Within DFT-PBE, anti-NiAs-type niobium(III) nitride (starting model isostructural with NiAs) is found to have an atomic volume of 10.9 Å^3/atom. Measurements on NbN (P63/mmc) find a volume of 10.55 Å³/atom (diffraction).

As1 Cd2 I1 (space group R3m) was studied in PBE+D3(BJ), where its atomic volume equals 32.9 Å^3/atom.